We ran WC on Hf4CuGeN2 (space group P-6m2) and found that its D(E) averaged from about 0.2 eV below to about 0.2 eV above EF is 0.365 states/eV per atom.

We ran PBEsol on Ni5SiAs (space group P4/mmm) (-0.5% uniaxial strain along [001]) and found that its D(E) averaged from about 0.2 eV below to about 0.2 eV above EF is 0.569 states/eV per atom, its E_strain is 0.088 meV atom⁻¹ and its tension-positive uniaxial stress is -0.401 GPa.

When V3N (space group P6_322, #182) is calculated with PBEsol+SOC, the D(E) averaged from about 0.2 eV below to about 0.2 eV above EF is 1.152 states/eV per atom.

We ran LDA on ordered ZrS1.5Se0.5 (space group P3m1, #156) (with the lattice vectors of Mo2S3Se) and found that its D(E) averaged from about 0.2 eV below to about 0.2 eV above EF is 0.539 states/eV per atom.

When Sc3C2 (space group R-3c, #167) is calculated with HISS, the D(E) averaged from about 0.2 eV below to about 0.2 eV above EF is 0.547 states/eV per atom.

When PtMgSi (space group P4/nmm, #129) is calculated with PBEsol, the D(E) averaged from about 0.2 eV below to about 0.2 eV above EF is 0.534 states/eV per atom.

When SnNiRuSc (space group F-43m, #216) is calculated with WC, the D(E) averaged from about 0.2 eV below to about 0.2 eV above EF is 0.759 states/eV per atom and the ⟨vF⟩ is 3.593 10⁵ m/s.

When TiNbC2 (space group P-6m2) is calculated with HSE06, the D(E) averaged from about 0.2 eV below to about 0.2 eV above EF is 0.227 states/eV per atom and the ⟨vF⟩ is 7.197 10⁵ m/s.

When AgSrSi3 (space group I4mm, #107) (with the lattice vectors of SrAgGe3) is calculated with optB88-vdW, the D(E) averaged from about 0.2 eV below to about 0.2 eV above EF is 0.277 states/eV per atom.

We ran LDA on SnSi2 (space group Imma, #74) (-2.25% equibiaxial strain in (001), other strain components zero) and found that its D(E) averaged from about 0.2 eV below to about 0.2 eV above EF is 0.139 states/eV per atom.

When CaZnSn (space group P63/mmc) (on the lattice of BaZnSn) is calculated with optB88-vdW, the D(E) averaged from about 0.2 eV below to about 0.2 eV above EF is 0.330 states/eV per atom.

We ran WC on MnLaGe (space group P4/nmm, #129) and found that its D(E) averaged from about 0.2 eV below to about 0.2 eV above EF is 0.801 states/eV per atom, its DOS spin polarization near EF is -70.70 % and its largest atomic spin magnetic moment is 2.027 μ_B. In experiments on it, the ordered moment is 3.58 μB (for Mn, 2 K, neutron powder diffraction).

We ran r2SCAN+SOC on Mg2LaZn2 (space group I4/mmm) (-2% biaxial strain in the (110) plane) and found that its D(E) averaged from about 0.2 eV below to about 0.2 eV above EF is 0.795 states/eV per atom, its E_strain is 5.987 meV atom⁻¹ and its average in-plane stress (tensile positive) is -2.117 GPa.

We ran r2SCAN on GaCo2Ti3 (space group P4/mmm, #123) and found that its D(E) averaged from about 0.2 eV below to about 0.2 eV above EF is 0.906 states/eV per atom.

When Al2PdCuTi2 (space group C2/m, #12) is calculated with PBEsol, the D(E) averaged from about 0.2 eV below to about 0.2 eV above EF is 0.904 states/eV per atom, the DOS spin polarization near EF is 0.77 %, the Hill shear modulus is 79.72 GPa, the VRH-averaged elastic modulus E is 201.3 GPa, the largest atomic spin magnetic moment is 0.750 μ_B and the VRH Poisson's ratio is 0.263.

We ran LDA on Al3Ni4Hf (space group P4/mmm, #123) and found that its D(E) averaged from about 0.2 eV below to about 0.2 eV above EF is 0.473 states/eV per atom.

When FePtAl2 (space group P4/mmm) is calculated with mBEEF, the D(E) averaged from about 0.2 eV below to about 0.2 eV above EF is 0.214 states/eV per atom and the ⟨vF⟩ is 6.115 10⁵ m/s.

When LiNi2P2 (space group I4/mmm) (+1.5% biaxial strain in the (001) plane) is calculated with HSE06, the D(E) averaged from about 0.2 eV below to about 0.2 eV above EF is 0.354 states/eV per atom, the E_strain is 3.424 meV atom⁻¹ and the average in-plane stress (tensile positive) is 2.853 GPa.

We ran HSE06 on In2WTi3 (space group P4/mmm, #123) and found that its D(E) averaged from about 0.2 eV below to about 0.2 eV above EF is 0.451 states/eV per atom.

We ran LDA on Mg5CuY (space group P4/mmm, #123) and found that its D(E) averaged from about 0.2 eV below to about 0.2 eV above EF is 0.655 states/eV per atom.

When Ga3Ir4Ge (space group P4/mmm, #123) (with the lattice vectors of Co4Ga3Ge) is calculated with PBEsol, the D(E) averaged from about 0.2 eV below to about 0.2 eV above EF is 0.562 states/eV per atom.

When Cu2RhTi (space group P4/mmm, #123) is calculated with LDA, the D(E) averaged from about 0.2 eV below to about 0.2 eV above EF is 1.021 states/eV per atom and the ⟨vF⟩ is 2.197 10⁵ m/s.

When HfNbTi2N4 (space group I4/mmm) is calculated with LDA, the D(E) averaged from about 0.2 eV below to about 0.2 eV above EF is 0.434 states/eV per atom.

We ran PBEsol on ordered InP0.25Sb0.75 (space group P3m1, #156) and found that its D(E) averaged from about 0.2 eV below to about 0.2 eV above EF is 0.056 states/eV per atom.

We ran SCAN on PdPtMgSi (space group Pmmm, #47) and found that its D(E) averaged from about 0.2 eV below to about 0.2 eV above EF is 0.383 states/eV per atom and its ⟨vF⟩ is 7.241 10⁵ m/s.

We ran rev-vdW-DF2 on Pd2TiLa (space group P4/mmm, #123) (with the lattice vectors of LaScPd2) and found that its D(E) averaged from about 0.2 eV below to about 0.2 eV above EF is 1.215 states/eV per atom.

We ran WC on SrMgPdZn (space group R3m) and found that its D(E) averaged from about 0.2 eV below to about 0.2 eV above EF is 0.503 states/eV per atom and its ⟨vF⟩ is 6.482 10⁵ m/s.

We ran r2SCAN-L on HfNi2Cu (space group I4/mmm) and found that its D(E) averaged from about 0.2 eV below to about 0.2 eV above EF is 0.401 states/eV per atom and its ⟨vF⟩ is 4.610 10⁵ m/s.

When LaAu4 (space group I4/mmm) is calculated with vdW-DF-cx, the D(E) averaged from about 0.2 eV below to about 0.2 eV above EF is 0.345 states/eV per atom.

When Al4Ag (space group I4/mmm, #139) (with the lattice vectors of CuAl4) is calculated with WC, the D(E) averaged from about 0.2 eV below to about 0.2 eV above EF is 0.309 states/eV per atom.

We ran HSE06 on rutile WO2 (+0.5% equibiaxial strain in (100)) and found that its D(E) averaged from about 0.2 eV below to about 0.2 eV above EF is 0.223 states/eV per atom.

We ran LDA on Al6ZrHf2 (space group P6/mmm, #191) and found that its D(E) averaged from about 0.2 eV below to about 0.2 eV above EF is 0.464 states/eV per atom.